DFT (r2SCAN) predicts that lead monoxide [I4/m] has a volume of 23.9 Å³ per atom. In the lab, PbO (P4/nmm) shows a volume of 19.68 Å³/atom (77 K, diffraction).